How well do first-principles methods describe alpha-SrCr2O4?

Volume
- calculated, r2SCAN+rVV10: 12.36 Å³/atom
- calculated, r2SCAN+U: 12.55 Å³/atom
- calculated, HSE06 hybrid DFT: 12.47 Å³/atom
- calculated, r2SCAN meta-GGA: 12.48 Å³/atom
- experiment: 12.51 Å³/atom (diffraction)